First-principles data

Q: What does r2SCAN give for trigonal Ti₂WC₃ [P3̄m1, no. 164]?
A: The bulk modulus B0 is 303 GPa.

Q: What does r2SCAN give for CaLaO(O2)F [Cm]?
A: The bulk modulus B0 is 90 GPa.

Task: estimate the r2SCAN result for ZnGaF5 [P-1].
Answer: bulk modulus B0 72 GPa

Q: What does r2SCAN+rVV10 give for orthorhombic KInSe [Pmn2₁, no. 31]?
A: The bulk modulus B0 is 21 GPa.

Task: estimate the r2SCAN+rVV10 result for Rb8In27Sb19 [P-4].
Answer: bulk modulus B0 38 GPa

Task: estimate the r2SCAN result for orthorhombic NaGeB₆ [Imma, no. 74].
Answer: bulk modulus B0 147 GPa

Task: estimate the r2SCAN result for rhombohedral Ti₂B₂N [R3̄m, no. 166].
Answer: bulk modulus B0 270 GPa

Task: estimate the r2SCAN result for chalcopyrite magnesium silicon nitride [I4̄2d, no. 122].
Answer: bulk modulus B0 188 GPa
Measurements on MgSiN2 (Pna21) find a bulk modulus of 184 GPa (powder).